Mn2FeCl6 (space group Pbcn)
functional: r2SCAN+U
maximum local magnetic moment: 4.48 μB
μ0M: 0.00 T
energetic preference for ferromagnetism over the lowest-lying alternative ordering: -31 meV per magnetic atom

ScFe6Be6 (space group Immm)
functional: r²SCAN
maximum local magnetic moment: 2.35 μB
μ0M: 0.97 T
abs(P(EF)): 6 %
energetic preference for ferromagnetism over the lowest-lying alternative ordering: 58 meV per magnetic atom

Mn2PdF6 (space group P-31m)
functional: r2SCAN+U
maximum local magnetic moment: 4.22 μB
μ0M: 0.79 T
energetic preference for ferromagnetism over the lowest-lying alternative ordering: -95 meV per magnetic atom

MgTiCu2 (space group P4/mmm)
functional: r²SCAN
maximum local magnetic moment: 0.39 μB
μ0M: 0.12 T
abs(P(EF)): 26 %
energetic preference for ferromagnetism over the lowest-lying alternative ordering: 0.0 meV per magnetic atom

EuCo2Si2 (space group I4/mmm)
functional: GGA-PBE
maximum local magnetic moment: 6.55 μB
μ0M: 0.00 T
abs(P(EF)): 0.0 %
energetic preference for ferromagnetism over the lowest-lying alternative ordering: -2 meV per magnetic atom

Ta2FeSi2 (space group Immm)
functional: r²SCAN
maximum local magnetic moment: 1.71 μB
μ0M: 0.28 T
abs(P(EF)): 38 %
energetic preference for ferromagnetism over the lowest-lying alternative ordering: 33 meV per magnetic atom

CaFeNi2B2 (space group P6/mmm)
functional: r²SCAN
maximum local magnetic moment: 1.90 μB
abs(P(EF)): 2 %

GdPtIn (space group P-62m)
functional: r²SCAN
maximum local magnetic moment: 7.13 μB
μ0M: 1.31 T
abs(P(EF)): 8 %
energetic preference for ferromagnetism over the lowest-lying alternative ordering: 11 meV per magnetic atom

Th2Fe2Co15 (space group R-3m)
functional: r²SCAN
maximum local magnetic moment: 2.92 μB
μ0M: 1.36 T
abs(P(EF)): 60 %
energetic preference for ferromagnetism over the lowest-lying alternative ordering: 112 meV per magnetic atom

Fe11Co3Pd2 (space group Pm-3m)
functional: r²SCAN
maximum local magnetic moment: 3.09 μB
μ0M: 2.27 T
abs(P(EF)): 40 %
energetic preference for ferromagnetism over the lowest-lying alternative ordering: 170 meV per magnetic atom

Cs2AgBaCl6 (space group Fm-3m)
functional: r²SCAN
maximum local magnetic moment: 0.41 μB
μ0M: 0.03 T
energetic preference for ferromagnetism over the lowest-lying alternative ordering: 0.0 meV per magnetic atom

AlZrSe3 (space group P21/c)
functional: r²SCAN
maximum local magnetic moment: 0.23 μB
μ0M: 0.00 T
abs(P(EF)): 0.0 %
energetic preference for ferromagnetism over the lowest-lying alternative ordering: -11.3 meV per magnetic atom

CoCl2·2H2O (space group C2/m)
functional: r2SCAN+rVV10
maximum local magnetic moment: 2.51 μB
μ0M: 0.00 T
energetic preference for ferromagnetism over the lowest-lying alternative ordering: -3 meV per magnetic atom
observed: ordered moment 3.3 μB (for Co, roughly, in a ferrimagnetic phase that a magnetic field induces, by neutron diffraction, on a single crystal), saturation moment per atom 0.3333 μB (in a saturating field, 4 K, magnetization)

Co3Si4O12 (space group C2/m)
functional: r2SCAN+U
remark: the magnetic order is undecided
maximum local magnetic moment: 2.58 μB
μ0M: 0.16 T
energetic preference for ferromagnetism over the lowest-lying alternative ordering: 0.0 meV per magnetic atom

Sr4Co2O7 (space group C2/m)
functional: r2SCAN+U
maximum local magnetic moment: 1.74 μB
μ0M: 0.00 T
energetic preference for ferromagnetism over the lowest-lying alternative ordering: -18 meV per magnetic atom

CsRuO3 (space group P63/mmc)
functional: r²SCAN
maximum local magnetic moment: 1.21 μB
μ0M: 0.00 T
energetic preference for ferromagnetism over the lowest-lying alternative ordering: -253 meV per magnetic atom

U2OsSi (space group I4/mmm)
functional: r²SCAN
maximum local magnetic moment: 0.93 μB
μ0M: 0.00 T
abs(P(EF)): 0.0 %

Rb2RuSF4 (space group P4/mmm)
functional: HSE06+D3
maximum local magnetic moment: 1.05 μB
μ0M: 0.13 T
energetic preference for ferromagnetism over the lowest-lying alternative ordering: 27 meV per magnetic atom

Mn3ScO6 (space group P1)
functional: r2SCAN+U+rVV10
maximum local magnetic moment: 3.34 μB
μ0M: 0.00 T
energetic preference for ferromagnetism over the lowest-lying alternative ordering: -16 meV per magnetic atom

LaNi4F12 (space group Im-3)
functional: r²SCAN
maximum local magnetic moment: 1.79 μB
μ0M: 0.00 T
abs(P(EF)): 0.0 %
energetic preference for ferromagnetism over the lowest-lying alternative ordering: -12 meV per magnetic atom

spinel cobalt rhodite
functional: GGA-PBE
maximum local magnetic moment: 2.21 μB
μ0M: 0.00 T
energetic preference for ferromagnetism over the lowest-lying alternative ordering: -16 meV per magnetic atom
observed: ordered moment 3.11 μB (cubic spinel, for Co, 4 K, neutron powder diffraction)

Eu2MgAg (space group Amm2)
functional: GGA-PBE
maximum local magnetic moment: 6.91 μB
μ0M: 0.00 T
abs(P(EF)): 0.0 %
energetic preference for ferromagnetism over the lowest-lying alternative ordering: -1 meV per magnetic atom

Ga2Cr3O8 (space group P1)
functional: r2SCAN+U
maximum local magnetic moment: 2.31 μB
μ0M: 0.73 T
energetic preference for ferromagnetism over the lowest-lying alternative ordering: 12.4 meV per magnetic atom

RbU2O6 (space group Cmcm)
functional: r²SCAN
maximum local magnetic moment: 0.87 μB
μ0M: 0.00 T
energetic preference for ferromagnetism over the lowest-lying alternative ordering: 0.0 meV per magnetic atom